Computed values

## wurtzite zinc telluride
DFT-PBEsol results
remark: doubtful
ε∞ (isotropic average): 8.770
experiment: ZnTe (F-43m): electronic permittivity = 7.28

## rock-salt barium selenide (space group Fm-3m)
DFT-PBEsol results
ε∞ (isotropic average): 5.578
experiment: electronic permittivity = 4.9 (rock-salt)